Simulation summary

crystal & space group & case & experiment & method & remark & result \\
\hline
hexagonal ReB2 & P63/mmc & - & volume = 9.08 Å³/atom (diffraction) & GGA-PBE & - & volume 9.2 A^3/atom \\
periclase (magnesium oxide) & - & (001) surface, 10.5-Å-thick slab & bulk MgO (Fm-3m): band gap = 7.83 eV & HSE06@PBE & - & theoretical min. direct gap 5.205 eV \\
(11$\bar{2}$0)-oriented Li$_{5}$Mg surface & P$\bar{6}$m2 & 6.1-Å-thick slab & - & MEAM (force field) & - & surface formation energy 0.47 J m⁻² \\
ordered NbW$_{0.5}$Mo$_{0.5}$S$_{4}$ & P3m1 & - & - & TPSS & doubtful: it includes the strain energy of another functional's geometry & formation energy per atom -0.89 eV per atom \\
WSSe & R3m & - & - & PBE+D3(BJ) & - & harmonic average of the effective mass of holes over crystal directions 0.709 m_e \\
TiPdSi$_{2}$ & Pmc2$_{1}$ & neutral vacant Si site (next to 3 Pd, 2 Si and 4 Ti), 32-atom host supercell, chemical potentials taken from the elemental phases & - & MACE-MPA-0 (machine-learned potential) & - & energy of formation 0.59 eV \\
ordered Zn$_{0.5}$Hg$_{0.5}$S$_{0.5}$Te$_{0.25}$Se$_{0.25}$ & Pm & - & - & r2SCAN meta-GGA & doubtful: it includes the strain energy of another functional's geometry & mixing enthalpy with respect to P3m1 ZnHgSSe and P3m1 ZnHgSTe 2.079 meV per atom \\
(11$\bar{2}$0)-oriented ScZnInO$_{4}$ surface & R3m & 6.8-Å-thick slab & - & GGA-PBE & - & theoretical E$_{g}$ 1.93 eV \\